FeNaO2 (C2/m), (001) in-plane biaxial strain of +0.75% by PET-OMat-S (machine-learned potential) → volume 11 Å³/atom; vs measured: unstrained FeNaO2 (Pna21): volume 13.60 Å³/atom (diffraction)